Within r2SCAN, Ca<sub>3</sub>MgSi<sub>2</sub>O<sub>8</sub> (C2/c, #15) is found to have a mean atomic volume of 11.7 Å3/atom. Experiment gives Ca3MgSi2O8 (C2/c) a volume of 11.76 Å³/atom (293 K, diffraction).